Computed values

Q: What does vdW-DF3-opt2 give for Heusler SnTiRu2?
A: The lattice parameter a is 6.253 Å.

Task: estimate the vdW-DF-cx result for monoclinic CuBa2TeO6 in C2/m.
Answer: lattice parameter a 10.200 Å, b lattice parameter 5.694 Å, c 10.211 Å and crystallographic angle β 108.19 °

Task: estimate the r²SCAN+D4 result for YbAgGe in P-62m.
Answer: lattice parameter a 7.078 Å and c 4.224 Å
Experimentally, YbAgGe (P-62m) has a = 7.05, c = 4.14 Å (ZrNiAl type, 298 K).

Task: estimate the rVV10 result for CsNO3 in P31.
Answer: lattice parameter a 10.798 Å and c 7.649 Å
When it is measured, a = 10.902, c = 7.74 Å (diffraction).

Task: estimate the MS2 result for alpha-CoI2 in P-3m1.
Answer: lattice parameter a 4.027 Å and c 6.913 Å
In experiments on it, a = 3.96 Å.

Task: estimate the r²SCAN0 result for Mo2Zr Laves phase.
Answer: lattice parameter a 7.560 Å
Experimentally, it has a = 7.6 Å (C15).

Q: What does DFT (r2SCAN) give for NiAs-type SnPt in P63/mmc?
A: The lattice parameter a is 4.140 Å and the c is 5.474 Å.
When it is measured, a = 4.1, c = 5.43 Å (NiAs type, composition may deviate from nominal).

Q: What does AM05 give for tetragonal iron hemiboride in I4/mcm?
A: The lattice parameter a is 4.980 Å and the c is 4.139 Å.
As measured, it has a = 5.11 Å.

Task: estimate the BLYP result for hexagonal potassium enneahydridorhenate in P-62m.
Answer: lattice parameter a 9.757 Å and c 5.728 Å
As measured, it has a = 9.599, c = 5.549 Å (diffraction).

Task: estimate the vdW-DF2 result for orthorhombic SiSe2 in Ibam.
Answer: lattice parameter a 6.066 Å, b lattice parameter 10.181 Å and c 6.088 Å
When it is measured, a = 6.003 Å (quoted from Pearson's Handbook, on the paper's own axes).

Q: What does hybrid DFT (HSE06) give for γ-Ni31Si12?
A: The lattice parameter a is 6.573 Å and the c is 12.208 Å.
Experimentally, it has a = 6.671, c = 12.288 Å (diffraction).

Task: estimate the r²SCAN+D3 result for hexagonal SnIrZr in P-62c.
Answer: lattice parameter a 7.316 Å and c 7.358 Å
Experimentally, it has a = 7.321, c = 7.322 Å (single crystal, single-crystal X-ray diffraction).

Task: estimate the RPBE result for B1 sodium iodide.
Answer: lattice parameter a 6.704 Å
Measurements on it find a = 6.46 Å (rock-salt (B1), 298 K).

Q: What does B3LYP give for monoclinic thallous telluride in C2/c (remark: it relaxed far from the starting structure)?
A: The lattice parameter a is 16.986 Å, the b lattice parameter is 9.462 Å, the c is 33.773 Å and the crystallographic angle β is 97.37 °.

Task: estimate the revPBE+D3 result for wurtzite-derived Zn2PN3.
Answer: lattice parameter a 9.306 Å, b lattice parameter 5.441 Å and c 4.934 Å
Measurements on it find a = 9.378, b = 5.477, c = 4.924 Å (powder X-ray diffraction, on the paper's own axes).

Q: What does r²SCAN+D3 give for α-elemental gadolinium?
A: The lattice parameter a is 3.608 Å and the c is 5.851 Å.
Experimentally, it has a = 3.636, c = 5.783 Å (hexagonal).

Task: estimate the SCAN result for NaCl-type neodymium(III) nitride.
Answer: lattice parameter a 5.147 Å
When it is measured, a = 5.15 Å (NaCl type).

Q: What does DFT (r2SCAN) give for orthorhombic calcium dichloride in Pnnm?
A: The lattice parameter a is 6.249 Å, the b lattice parameter is 6.491 Å and the c is 4.155 Å.
Experiment gives it a = 6.24, c = 4.2 Å (on the paper's own axes).

Q: What does PBE0 give for monoclinic Li2MoO6Te in P21/c?
A: The lattice parameter a is 5.368 Å, the b lattice parameter is 13.167 Å, the c is 8.432 Å and the crystallographic angle β is 124.58 °.

Q: What does r²SCAN0 give for wurtzite zinc monoxide?
A: The lattice parameter a is 3.224 Å and the c is 5.174 Å.
Experimentally, ZnO (P63mc) has a = 3.249, c = 5.207 Å (wurtzite, 300 K).

Task: estimate the DFT (PBEsol) result for bcc columbium.
Answer: lattice parameter a 3.271 Å
As measured, it has a = 3.294 Å.

Task: estimate the vdW-DF2 result for B2 RuGa in Pm-3m.
Answer: lattice parameter a 3.115 Å
Experiment gives RuGa (Pm-3m) a = 3.01 Å (CsCl type).

Task: estimate the B3LYP result for α-titanium carbosilicide.
Answer: lattice parameter a 3.085 Å and c 17.697 Å
In the lab, Ti3SiC2 (P63/mmc) shows a = 3.07, c = 17.67 Å.

Q: What does revTPSS give for tetragonal AlNaGe in P4/nmm?
A: The lattice parameter a is 4.133 Å and the c is 7.407 Å.
Experimentally, it has a = 4.163, c = 7.415 Å (anti-PbFCl type, single crystal, single-crystal XRD).

Task: estimate the B3LYP result for PtCu3 in Pm-3m.
Answer: lattice parameter a 3.778 Å
When it is measured, a = 3.682 Å (ordered Cu3Au type).

Q: What does DFT (PBEsol) give for fluorite-type cobalt disilicide in Fm-3m?
A: The lattice parameter a is 5.312 Å.
In experiments on it, a = 5.356 Å (CaF2 structure, 298 K).

Q: What does r²SCAN-L give for orthorhombic Ba3GeS5 in Pnma?
A: The lattice parameter a is 12.080 Å, the b lattice parameter is 9.572 Å and the c is 8.639 Å.
When it is measured, a = 12.053, b = 9.55, c = 8.598 Å (296 K, diffraction, on the paper's own axes).

Q: What does vdW-DF3-opt2 give for rock-salt europous oxide?
A: The lattice parameter a is 5.006 Å.
Experiment gives it a = 5.141 Å (rock salt, undoped, insulating).

Task: estimate the DFT (PBE) result for half-Heusler zirconium nickel stannide in F-43m.
Answer: lattice parameter a 6.151 Å
In experiments on it, a = 6.121 Å (powder XRD).

Q: What does r²SCAN0 give for β-K2SO4-type thallous selenate (remark: it relaxed far from the starting structure)?
A: The lattice parameter a is 8.135 Å, the b lattice parameter is 5.841 Å and the c is 11.278 Å.
When it is measured, a = 7.939, b = 6.084, c = 10.965 Å (diffraction, on the paper's own axes).

Q: What does MS2 give for Sr2CdGe2OS6 in P-421m?
A: The lattice parameter a is 9.646 Å and the c is 6.235 Å.
Measurements on Sr2CdGe2OS6 (P-421m) find a = 9.608 Å (single crystal, 296 K, single-crystal X-ray diffraction).

Task: estimate the optB86b-vdW result for CrPdO2 delafossite.
Answer: lattice parameter a 2.889 Å and c 18.330 Å
Experimentally, it has a = 2.923, c = 18.093 Å (delafossite, 300 K, hexagonal setting, synchrotron X-ray powder diffraction).